When rhombohedral HfSiC2 in R3m (+3.38% [11-20]/[1-100] shear strain) is calculated with DFT-LDA (remark: doubtful: the k-points may have missed a band edge, or a crossing of bands), the calculated band gap is 1.0 eV.
When cubic KP2 in Fd-3m is calculated with GGA-PBE, the mean atomic volume is 20 Å3/atom.
We ran GGA-PBE on orthorhombic Rb2Sn2Cl3I3 in Pmmm (at 2 GPa) and found that its longest Rb–X distance (X = first-shell neighbor) is 4.856 Å and its (V − V0)/V0 is -8.568 %.
When SiGe in P63/mmc (-2.4% uniaxial strain along [11-20]) is calculated with PET-OMat-S (machine-learned potential), the lowest zone-centre optic mode frequency (negative when imaginary) is 63.44 cm-1.
When monoclinic NbW3Se6Te2 in Pm is calculated with r²SCAN (remark: doubtful: it includes the strain energy of another functional's geometry), the formation energy per atom is -0.6 eV atom⁻¹.
When tetragonal W2RuAl5 in P4/mmm (+1.12% [100]/[001] shear strain) is calculated with GGA-PBEsol, the calculated band gap is 0.0 eV.
When orthorhombic TiNbSi2 in Pmmm (uniaxial [010] strain of -3%) is calculated with DFT-LDA, the lowest zone-centre optic mode frequency (negative when imaginary) is -69.09 cm-1.
When orthorhombic Cd2BeS2Se in Imm2 is calculated with TASK, the calculated band gap is 3.1 eV.
We ran GGA-PBE on a 2D sheet of TaS2 (biaxial in-plane strain ε = -1%) and found that its electron work function is 5.0 eV.
We ran MACE-MPA-0 (machine-learned potential) on cubic LaAl6 in Pm-3m and found that its lowest zone-centre optic mode frequency (negative when imaginary) is -139.8 cm-1.
We ran DFT-LDA on Ag2CdMg in Pmm2 (on the lattice of Ag2CdTl) and found that its DOS within ~0.2 eV of EF is 0.381 states/eV per atom.
We ran WC on CoAg2Cu in Pmm2 (at 9 GPa) and found that its DOS within ~0.2 eV of EF is 0.889 states/eV per atom, its DOS spin polarization near EF is -64.83 % and its largest local magnetic moment (spin contribution) is 1.575 μB.
As measured, Co (Fm-3m) has a volume of 11.17 Å³/atom (diffraction). We ran DFT-LDA on β-Co and found that its mean atomic volume is 10 Å3/atom.
We ran GGA-PBE on cubic perovskite SrFeO3 in Pm-3m (no spin) and found that its relative energy vs. the run started from ferromagnetic order is 1033 meV per Fe atom.
When Ga2AlSb3 in P3m1 (+1.6% biaxial strain in the (0001) plane) is calculated with GGA-PBE, the mean atomic volume is 31 Å3/atom.
When trigonal TiSSe in P-3m1 is calculated with DFT-LDA, the DOS within ~0.2 eV of EF is 0.286 states/eV per atom.
We ran r²SCAN on tetragonal PNbS4 in I-4 (remark: without LO-TO splitting) and found that its highest-frequency Γ mode without LO–TO splitting is 442 cm-1.
We ran AM05 on B2 WMo in Pm-3m and found that its mean atomic volume is 16 Å3/atom.
When orthorhombic Nb2WRuO8 in Cmm2 is calculated with PET-OMat-S (machine-learned potential), the mean atomic volume is 12 Å3/atom.
When alpha-Zr (-3.6% (0001) biaxial strain, out-of-plane dimension fixed) is calculated with ADP (force field), the energy relative to the unstrained structure is 48.40 meV/atom and the average in-plane stress (σxx + σyy)/2 (tensile > 0) is -9.101 GPa.
We ran rev-vdW-DF2 on hexagonal WMo3Te8 in P-6m2 (uniaxial [1-100] strain of +3%) and found that its directionally averaged hole effective mass (harmonic mean) is 1.413 m_e.
As measured, GaAl3O6 (alloy, R-3c) has a band gap of 7.88 eV (film, XPS energy-loss onset). When GaAl3O6 in R-3 is calculated with GW (G₀W₀@PBE), the calculated direct band gap is 7.574 eV.
When monoclinic As2SiMoO8 in Pm is calculated with rev-vdW-DF2, the formation energy per atom is -1.8 eV atom⁻¹.
When rhombohedral BiAsSTe2 in R3m is calculated with PBE+D3(BJ), the c44 is 30.98 GPa and the isotropic Poisson ratio (VRH) is 0.235.